r²SCAN predicts that SrCu2O2 in I41/amd has a mean atomic volume of 14.7 Å^3/atom.

GGA-PBEsol gives SrIn6Zn4 in P-6m2, hexagonal a mean atomic volume of 22.5 Å^3/atom.

GGA-PBEsol predicts that CdAl4Sb4Se in R3m, rhombohedral has a mean atomic volume of 29.1 Å^3/atom.

GGA-PBEsol predicts that MnAu4In3 in I4/mmm, tetragonal has a mean atomic volume of 18.6 Å^3/atom.

PET-MAD-S 1.6 (machine-learned potential) gives Pd5ZnBi in P4/mmm (+2% biaxial strain in the (001) plane) a mean atomic volume of 17.3 Å^3/atom.

r²SCAN gives Pd3Ni3GeSi5 in P4mm, tetragonal (-2.4% uniaxial strain along [110]) a mean atomic volume of 12.9 Å^3/atom.

GGA-PBEsol predicts that TaCo5 in Cmmm (no spin) has a mean atomic volume of 11.0 Å^3/atom.

Experiment gives KScS2 (R-3m) a volume of 22.76 Å³/atom (292 K, diffraction). r²SCAN predicts that KScS2 in P63/mmc, hexagonal has a mean atomic volume of 23.1 Å^3/atom.

BEEF-vdW gives ZrMnGe in I4/mmm, tetragonal a mean atomic volume of 16.6 Å^3/atom.

r²SCAN gives HfTiZr2Ta4Ge4 in P4mm, tetragonal (-2% uniaxial strain along [100]) a mean atomic volume of 18.1 Å^3/atom.

When CO2 (Pa-3) is measured, the volume is 14.82 Å³/atom (150 K, diffraction). HSE06+D3 gives CO2 in Pbcn, orthorhombic (remark: doubtful: two programs disagree under rVV10) a mean atomic volume of 15.5 Å^3/atom.

r²SCAN gives Sc2PtAl4Pb2 in I4/mmm, tetragonal a mean atomic volume of 20.4 Å^3/atom.

In experiments on unstrained WCo3 (P63/mmc), the volume is 11.69 Å³/atom (diffraction). r²SCAN gives χ-WCo3 (+2.4% biaxial strain in the (0001) plane) (remark: doubtful) a mean atomic volume of 11.7 Å^3/atom.

CHGNet 0.3.0 (machine-learned potential) gives LaAuO2 in Pnnm, orthorhombic (+1% biaxial strain in the (010) plane) a mean atomic volume of 18.3 Å^3/atom.

PET-OMAD-S (machine-learned potential) predicts that Y2Pd3ZnSi4 in P-4m2 has a mean atomic volume of 16.8 Å^3/atom.

r²SCAN predicts that Mg2Sc2Li in I4/mmm, tetragonal has a mean atomic volume of 22.3 Å^3/atom.

r²SCAN gives Gd2C in R-3m, rhombohedral (-2% uniaxial strain along [0001]) a mean atomic volume of 23.2 Å^3/atom.

GGA-PBEsol predicts that Sc3GaSe3S3 in R3, rhombohedral has a mean atomic volume of 21.5 Å^3/atom.

Experimentally, K2Ga2As3 (P21/c) has a volume of 25.95 Å³/atom (diffraction). r²SCAN gives K2Ga2As3 in P21/c a mean atomic volume of 26.2 Å^3/atom.

r²SCAN predicts that FeCoNi3 in R3m, rhombohedral (at 8 GPa) has a mean atomic volume of 10.4 Å^3/atom.

MS-PBEl gives MgCu5S5Se in P3m1, trigonal (+1.5% biaxial strain in the (0001) plane) a mean atomic volume of 19.1 Å^3/atom.

r²SCAN gives Ir8Fe in I4/mmm, tetragonal a mean atomic volume of 14.0 Å^3/atom.

In the lab, TiTe (P63/mmc) shows a volume of 20.34 Å³/atom (diffraction). r²SCAN gives NiAs-type TiTe in P63/mmc, hexagonal a mean atomic volume of 21.3 Å^3/atom.

Experimentally, BaSnO3 (Pm-3m) at ambient pressure has a volume of 13.87 Å³/atom (diffraction). GGA-PBEsol gives BaSnO3 in R-3 (at 15 GPa) a mean atomic volume of 14.0 Å^3/atom.

In experiments on Cu4NiSi2S7 (C2) at ambient pressure, the volume is 17.69 Å³/atom (diffraction). GGA-PBEsol predicts that Cu4NiSi2S7 in C2, monoclinic (at 6 GPa) has a mean atomic volume of 16.1 Å^3/atom.

GGA-PBEsol predicts that Na2InGaSe4 in I-4, tetragonal has a mean atomic volume of 28.0 Å^3/atom.

PET-OMAD-S (machine-learned potential) predicts that PbHg3Se3Te in Pmm2, orthorhombic has a mean atomic volume of 32.5 Å^3/atom.

GGA-PBEsol gives ZnNbF6 in Fm-3m, cubic (-1.5% biaxial strain in the (001) plane) a mean atomic volume of 15.4 Å^3/atom.

In experiments on Sr2FeTaO6 (P21/c), the volume is 12.57 Å³/atom (diffraction). SevenNet-l3i5 (machine-learned potential) predicts that Sr2FeTaO6 in Fm-3m, cubic has a mean atomic volume of 13.0 Å^3/atom.

rev-vdW-DF2 predicts that Ga4TeSe2S in P3m1, trigonal has a mean atomic volume of 25.6 Å^3/atom.

GGA-PBEsol gives TaNbAs2 in Imm2, orthorhombic (-2.4% biaxial strain in the (001) plane) a mean atomic volume of 16.7 Å^3/atom.

LDA predicts that Sb4SeS2 in R-3m, rhombohedral has a mean atomic volume of 25.3 Å^3/atom.